DFT results

According to DFT (r2SCAN), Sc3O (P6322) has a density of states within about 0.2 eV of the Fermi energy of 1.266 states/eV per atom. At the DFT (r2SCAN) level, TiMo (Fd$\bar{3}$m) shows a density of states within about 0.2 eV of the Fermi energy of 1.523 states/eV per atom, a mean Fermi velocity ⟨v$_{F}$⟩ of 3.959 10⁵ m/s, a Drude ħω_p (rms average over x, y and z) of 6.908 eV and a (ρλ)_avg over directions of 4.635 10⁻¹⁶ Ω m². At the hybrid DFT (HSE06) level, TiW$_{2}$Ga (P4/mmm) shows a density of states within about 0.2 eV of the Fermi energy of 0.417 states/eV per atom and a mean Fermi velocity ⟨v$_{F}$⟩ of 5.281 10⁵ m/s. At the DFT (LDA) level, Tl$_{2}$SbBi (I$\bar{4}$2d) shows a density of states within about 0.2 eV of the Fermi energy of 0.167 states/eV per atom. At the hybrid DFT (HSE06) level, BaCuZnAs$_{2}$ (I$\bar{4}$m2) shows a density of states within about 0.2 eV of the Fermi energy of 0.343 states/eV per atom. At the DFT (PBEsol) level, L10 FePt (P4/mmm) (on the lattice of RuPt) shows a density of states within about 0.2 eV of the Fermi energy of 0.654 states/eV per atom, a mean Fermi velocity ⟨v$_{F}$⟩ of 5.072 10⁵ m/s, a spin polarization around the Fermi energy of -39.76 % and a highest spin moment of any atom of 2.969 Bohr magnetons. Experimentally, FePt (P4/mmm) has an ordered moment of 2.8 μB (for Fe, by neutron diffraction, on a bulk sample). According to mBEEF, Ti$_{2}$Ga (Immm) has a density of states within about 0.2 eV of the Fermi energy of 0.606 states/eV per atom and a mean Fermi velocity ⟨v$_{F}$⟩ of 2.934 10⁵ m/s. At the DFT (LDA) level, MoPd6Al (P4/mmm) shows a density of states within about 0.2 eV of the Fermi energy of 0.777 states/eV per atom and a highest spin moment of any atom of 0.000 Bohr magnetons. According to DFT (PBEsol), NbRu$_{4}$Mo (P$\bar{6}$m2) (on the lattice of NbW4Mo) (remark: doubtful: the average over energy may be far from the value at the Fermi level itself, and can even change the other way) has a density of states within about 0.2 eV of the Fermi energy of 0.566 states/eV per atom. According to DFT (LDA), Zn$_{5}$Si (P$\bar{6}$2m) has a density of states within about 0.2 eV of the Fermi energy of 0.281 states/eV per atom. According to LDA+SOC, MgY$_{2}$Cu (P4/mmm) has a density of states within about 0.2 eV of the Fermi energy of 1.030 states/eV per atom and a mean Fermi velocity ⟨v$_{F}$⟩ of 2.732 10⁵ m/s. According to DFT (r2SCAN), Au5Sn (R32) (+0.75% uniaxial strain along [0001]) has a density of states within about 0.2 eV of the Fermi energy of 0.262 states/eV per atom. At the r2SCAN+SOC level, HfAu2 (P6/mmm) shows a density of states within about 0.2 eV of the Fermi energy of 0.439 states/eV per atom and a mean Fermi velocity ⟨v$_{F}$⟩ of 6.496 10⁵ m/s. According to DFT (r2SCAN), Cu$_{2}$CdPbS$_{2}$Te$_{2}$ (Fmm2) (at 2 GPa) has a density of states within about 0.2 eV of the Fermi energy of 0.262 states/eV per atom. According to DFT (LDA), Heusler FeCo$_{2}$Ga (+1.6% biaxial strain in the (001) plane) has a density of states within about 0.2 eV of the Fermi energy of 0.350 states/eV per atom, a mean Fermi velocity ⟨v$_{F}$⟩ of 5.176 10⁵ m/s, a spin polarization around the Fermi energy of 25.27 % and a highest spin moment of any atom of 2.885 Bohr magnetons. At the r2SCAN+SOC level, cubic BaFeO$_{3}$ (Pm$\bar{3}$m) shows a density of states within about 0.2 eV of the Fermi energy of 0.138 states/eV per atom, a highest spin moment of any atom of 3.444 Bohr magnetons and a maximum on-site orbital magnetic moment (absolute value) of 0.016 Bohr magnetons. At the DFT (PBEsol) level, ZrS (P4/nmm) shows a density of states within about 0.2 eV of the Fermi energy of 0.663 states/eV per atom. According to hybrid DFT (HSE06), ScAl2 (P6/mmm) has a density of states within about 0.2 eV of the Fermi energy of 0.306 states/eV per atom and a mean Fermi velocity ⟨v$_{F}$⟩ of 6.284 10⁵ m/s. According to DFT (r2SCAN), TiNiCuZn (F$\bar{4}$3m) has a density of states within about 0.2 eV of the Fermi energy of 0.759 states/eV per atom, a mean Fermi velocity ⟨v$_{F}$⟩ of 3.123 10⁵ m/s, a Drude ħω_p (rms average over x, y and z) of 4.102 eV and a (ρλ)_avg over directions of 10.07 10⁻¹⁶ Ω m². At the HSE12s level, TiPt$_{3}$In$_{2}$ (P4/mmm) (on the lattice of TiRh3In2) shows a density of states within about 0.2 eV of the Fermi energy of 0.345 states/eV per atom. At the LDA (VWN) level, Sc$_{2}$C (P6$_{3}$mc) shows a density of states within about 0.2 eV of the Fermi energy of 0.904 states/eV per atom. According to rVV10, Hf$_{2}$NbSe$_{2}$Te$_{4}$ (P3m1) has a density of states within about 0.2 eV of the Fermi energy of 0.427 states/eV per atom. At the r2SCAN+D3(BJ) level, LaAuSi (Pmmm) shows a density of states within about 0.2 eV of the Fermi energy of 0.425 states/eV per atom. At the hybrid DFT (HSE06) level, Heusler MnCo$_{2}$Si (Fm$\bar{3}$m) (+4.5% biaxial strain in the (110) plane) shows a density of states within about 0.2 eV of the Fermi energy of 0.363 states/eV per atom, a spin polarization around the Fermi energy of -7.85 %, a highest spin moment of any atom of 3.611 Bohr magnetons, an energy relative to the unstrained structure of 46.37 meV per atom and an average in-plane stress (σ$_{xx}$ + σ$_{yy}$)/2 (tensile > 0) of 12.02 GPa. When unstrained MnCo2Si (L21, Fm-3m) is measured, the ordered moment is 3.6 μB (for Mn).